Computed values

| Crystal | Space group | lab value | Theory | Remark | Atomic volume [Å³/atom] |
|---|---|---|---|---|---|
| Zn3S2Se | P3m1, no. 156 | - | PET-OMAD-S (machine-learned potential) | - | 20.2 |
| Ir3Te5Se | Cm, no. 8 | - | r²SCAN | - | 23.4 |
| MnP-type platinum monosilicide | - | volume = 14.79 Å³/atom (diffraction) | MACE-MPA-0 (machine-learned potential) | - | 15.2 |
| C54 titanium digermanide | Fddd, no. 70 | volume = 15.97 Å³/atom (diffraction) | PBE | - | 16.1 |
| Si2GeO6 | C2 | - | SevenNet-0 (machine-learned potential) | - | 13.7 |
| NaAu2CdGe2 | Imm2, no. 44 | - | PET-OMat-S (machine-learned potential) | - | 21.2 |
| Sc3InAlN5 | Imm2 | - | r²SCAN | - | 11.1 |
| Ge5Si | P3m1, no. 156 | - | PBE | - | 23.3 |
| NiAs-type SnCu | P63/mmc | volume = 19.33 Å³/atom (diffraction) | PBEsol | - | 18.3 |
| Sr2HfZrO6 | I4/m, no. 87 | - | MACE-MPA-0 (machine-learned potential) | - | 14.2 |
| Cs3RbAu7Sn2 | R3m, no. 160 | - | PET-OMat-S (machine-learned potential) | - | 32.7 |
| FeRu | Fd-3m, no. 227 | - | optB88-vdW | not the ground state | 12.8 |